Q: What does r2SCAN+D3(BJ) give for SeTe$_{2}$ (space group P1, No. 1)?
A: The volume is 31.6 Å³/atom.

Task: estimate the LDA result for In2GaAlP4 (space group P3m1).
Answer: volume 22.3 Å³/atom

Q: What does PET-OMAD-S+D3(BJ) (machine-learned potential) give for YSc$_{2}$InN$_{4}$ (space group P4mm, No. 99) (under biaxial strain of +0.75% in the (001) plane)?
A: The volume is 12.2 Å³/atom.

Task: estimate the rigid-ion Morse (force field) result for SrCaSn3O8 (space group Cm).
Answer: volume 14.5 Å³/atom

Q: What does HISS+SOC give for ZrCu$_{2}$Ga (space group Fm-3m, No. 225) (-2.25% uniaxial deformation along [111])?
A: The volume is 14.7 Å³/atom.

Task: estimate the r2SCAN+D3(BJ) result for Sr$_{2}$PtH$_{4}$ (space group I4/mmm, No. 139) (under biaxial strain of +2% in the (001) plane).
Answer: volume 14.7 Å³/atom

Task: estimate the LDA result for CuGa$_{3}$As$_{2}$Te$_{2}$ (space group P-4m2, No. 115) (under biaxial strain of +0.5% in the (110) plane).
Answer: volume 24.2 Å³/atom

Task: estimate the optB86b-vdW result for GeSn$_{6}$C (space group P3m1, No. 156).
Answer: volume 29.0 Å³/atom

Q: What does GGA-PBEsol give for Mg$_{2}$Zn$_{2}$S$_{3}$Te (space group Amm2, No. 38) (at a pressure of 4 GPa)?
A: The volume is 21.6 Å³/atom.

Task: estimate the r²SCAN result for Mg3ZnO4 (space group C2/m) (+1.6% biaxial strain in the (010) plane).
Answer: volume 9.6 Å³/atom

Q: What does GGA-PBEsol give for La2Cu3Si (space group Pmm2)?
A: The volume is 20.4 Å³/atom.

Task: estimate the SevenNet-0 (machine-learned potential) result for KLi$_{2}$PS$_{4}$ (space group I-42m, No. 121).
Answer: volume 22.1 Å³/atom

Task: estimate the GGA-PBEsol result for CoZrF6 (space group R-3).
Answer: volume 16.1 Å³/atom
When it is measured, the volume is 15.07 Å³/atom (diffraction).

Q: What does r2SCAN+SOC give for GaAl$_{4}$PSb$_{4}$ (space group R3m, No. 160)?
A: The volume is 27.4 Å³/atom.

Q: What does SOGGA11 give for Fe$_{5}$Pb (space group P-3m1, No. 164)?
A: The volume is 14.3 Å³/atom.

Q: What does SG4 give for V$_{5}$Cu (space group Cmmm, No. 65)?
A: The volume is 12.8 Å³/atom.

Q: What does r²SCAN give for Cd$_{2}$HgZn$_{2}$S$_{5}$ (space group R3m, No. 160)?
A: The volume is 23.1 Å³/atom.

Q: What does SCAN+rVV10 give for MnFeAgAl$_{3}$ (space group I4/mmm, No. 139) (remark: doubtful: the cell isn't fully relaxed)?
A: The volume is 13.9 Å³/atom.

Q: What does GGA-PBEsol give for GaAl3As4 (space group Amm2)?
A: The volume is 22.8 Å³/atom.

Task: estimate the LDA result for PNO (space group P3$_{2}$, No. 145).
Answer: volume 10.9 Å³/atom

Task: estimate the GGA-PBEsol result for Al$_{2}$CS (space group P-4m2, No. 115).
Answer: volume 15.2 Å³/atom

Q: What does GGA-PBEsol give for MgSmZn (space group P-62m, No. 189)?
A: The volume is 23.8 Å³/atom.

Task: estimate the GGA-PBEsol result for BaPt$_{4}$Cd (space group F-43m, No. 216) (under biaxial strain of +2% in the (001) plane).
Answer: volume 19.3 Å³/atom

Task: estimate the r²SCAN result for BaMg$_{2}$AgAu (space group I4mm, No. 107).
Answer: volume 25.9 Å³/atom